Simulation summary

Task: estimate the DFT-r2SCAN result for In5Al7N7 [P3m1].
Answer: cell volume per atom 14 Å^3/atom

Task: estimate the DFT-r2SCAN result for zinc-blende AlAs [F-43m].
Answer: cell volume per atom 23 Å^3/atom
Experimentally, it has a volume of 22.67 Å³/atom (diffraction).

Task: estimate the DFT-r2SCAN result for rhombohedral Sr4SnSe2S3 [R-3m, rhombohedral].
Answer: cell volume per atom 28 Å^3/atom

Task: estimate the DFT-HSE06 result for Ga5Al6SbAs10 [Imm2].
Answer: cell volume per atom 23 Å^3/atom

Task: estimate the r²SCAN+rVV10 result for Ag [Im-3m].
Answer: cell volume per atom 17 Å^3/atom
When Ag (Fm-3m) is measured, the volume is 17.06 Å³/atom (diffraction).

Task: estimate the DFT-r2SCAN result for orthorhombic La3ScNi4 [Pmm2, orthorhombic].
Answer: cell volume per atom 21 Å^3/atom

Q: What does DFT-r2SCAN give for Sc4Zr4C7 [I4/mmm]?
A: The cell volume per atom is 14 Å^3/atom.

Q: What does DFT-r2SCAN give for HgAl2F6 [Fd-3m]?
A: The cell volume per atom is 13 Å^3/atom.

Task: estimate the DFT-r2SCAN result for Pt8Ge5As3Se8 [P1].
Answer: cell volume per atom 19 Å^3/atom

Task: estimate the DFT-r2SCAN result for orthorhombic CaEu2Ag2 [Cmmm, orthorhombic].
Answer: cell volume per atom 32 Å^3/atom

Q: What does r²SCAN+rVV10 give for α-Mg3As2?
A: The cell volume per atom is 23 Å^3/atom.
In experiments on Mg3As2 (Ia-3), the volume is 23.43 Å³/atom (diffraction).

Task: estimate the DFT-r2SCAN result for quaternary Heusler MnFeCoSi.
Answer: cell volume per atom 11 Å^3/atom